{"compound": "MgZn2O3", "space_group": "P63mc", "method": "AM05", "remark": "doubtful: it includes the strain energy of another functional's geometry", "ΔHf [eV per atom]": -1.82}
{"compound": "Ag₂Se₄SiZn", "space_group": "#1", "method": "r²SCAN+D3(BJ)", "remark": "doubtful: it includes the strain energy of another functional's geometry", "ΔHf [eV per atom]": -0.40}
{"compound": "spinel manganese dioxide", "method": "PBE", "ΔHf [eV per atom]": -1.64, "observed": "MnO2 (amorphous): formation enthalpy = -502.5 kJ/mol (298 K, precipitate)"}
{"compound": "Rb2CuBiCl6", "space_group": "P-3m1", "method": "PBE+D3", "remark": "doubtful: it includes the strain energy of another functional's geometry", "ΔHf [eV per atom]": -1.40}
{"compound": "barium aluminum tantalate", "space_group": "#225", "system": "initial structure: C2/m", "method": "PBEsol", "ΔHf [eV per atom]": -3.12}
{"compound": "InAl2As3", "space_group": "C222", "method": "PBEsol", "ΔHf [eV per atom]": -0.35}
{"compound": "Mo₂Ru", "space_group": "#225", "method": "LDA", "remark": "doubtful: it includes the strain energy of another functional's geometry", "ΔHf [eV per atom]": 0.83}
{"compound": "IrMn₆Pd", "space_group": "#187", "method": "SevenNet-l3i5 (machine-learned potential)", "ΔHf [eV per atom]": -0.08}
{"compound": "S₈TaW₃", "space_group": "#187", "method": "PBE+D3(BJ)", "ΔHf [eV per atom]": -1.01}
{"compound": "Cr₂SbTe₂", "space_group": "#194", "method": "r2SCAN", "remark": "doubtful: it includes the strain energy of another functional's geometry", "ΔHf [eV per atom]": -0.29}
{"compound": "Al₆AsP₄Sb", "space_group": "#8", "method": "PBEsol", "ΔHf [eV per atom]": -0.45}
{"compound": "MoN₂Ru", "space_group": "#194", "method": "PET-OMat-S (machine-learned potential)", "ΔHf [eV per atom]": -0.01}
{"compound": "MnSO3F", "space_group": "P21/c", "method": "PBE+U", "ΔHf [eV per atom]": -1.96}
{"compound": "Ge₃N₈Si₃", "space_group": "#5", "method": "PBEsol", "ΔHf [eV per atom]": -0.66}
{"compound": "HfN₂Ti", "space_group": "#129", "method": "PBE", "ΔHf [eV per atom]": -1.73}
{"compound": "1T-titanium diselenide", "space_group": "#164", "method": "rev-vdW-DF2", "ΔHf [eV per atom]": -1.15}
{"compound": "bismuth oxytelluride", "space_group": "#139", "method": "SevenNet-0 (machine-learned potential)", "ΔHf [eV per atom]": -0.95}
{"compound": "Bh-ordered CoPt", "method": "PBE", "ΔHf [eV per atom]": -0.02, "observed": "CoPt (P4/mmm): formation enthalpy = -25 kJ/mol (thermochemical compilation)"}
{"compound": "BCuGaTe₄", "space_group": "#82", "method": "MACE-MPA-0 (machine-learned potential)", "ΔHf [eV per atom]": -0.05}
{"compound": "Pb2MnCdO4", "space_group": "P4/mmm", "method": "LAK", "remark": "doubtful: it includes the strain energy of another functional's geometry", "ΔHf [eV per atom]": -1.36}
{"compound": "HfSi2N4", "space_group": "P21/m", "method": "PBE", "remark": "doubtful: it includes the strain energy of another functional's geometry", "ΔHf [eV per atom]": -1.14}
{"compound": "NbSi₆W₂", "space_group": "#69", "method": "SevenNet-0 (machine-learned potential)", "ΔHf [eV per atom]": -0.42}
{"compound": "MnP-type palladium monogermanide", "space_group": "#62", "method": "PBEsol", "ΔHf [eV per atom]": -0.52}
{"compound": "LuTaO4", "space_group": "P-4m2", "method": "PBE", "remark": "doubtful: it includes the strain energy of another functional's geometry", "ΔHf [eV per atom]": -2.95}
{"compound": "pyrite-type magnesium fluoride", "method": "revPBE+D3(BJ)", "ΔHf [eV per atom]": -3.39, "observed": "MgF2 (P42/mnm): formation enthalpy = -1124.2 kJ/mol (298 K)"}
{"compound": "HfPtS₂Se₂", "space_group": "#10", "method": "PET-OMat-S (machine-learned potential)", "remark": "doubtful: it includes the strain energy of another functional's geometry", "ΔHf [eV per atom]": -0.85}
{"compound": "boron nitride", "space_group": "#187", "method": "rVV10", "ΔHf [eV per atom]": -1.32, "observed": "BN (h-BN (graphite-like hexagonal)): formation enthalpy = -250.6 kJ/mol (298 K, fluorine combustion calorimetry)"}
{"compound": "Fe3PtPdNi", "space_group": "Pmm2", "method": "PBE", "ΔHf [eV per atom]": -0.11}
{"compound": "PtFeCo", "space_group": "I4mm", "method": "r2SCAN", "remark": "doubtful: it includes the strain energy of another functional's geometry", "ΔHf [eV per atom]": -0.19}
{"compound": "Pb2HfTiO6", "space_group": "Pmm2", "method": "LDA", "ΔHf [eV per atom]": -2.82}
{"compound": "AuGaGe₂Sc₂", "space_group": "#25", "method": "MACE-MPA-0 (machine-learned potential)", "ΔHf [eV per atom]": -0.55}
{"compound": "CN₂NbTi₂", "space_group": "#164", "method": "PBE", "remark": "doubtful: it includes the strain energy of another functional's geometry", "ΔHf [eV per atom]": -1.28}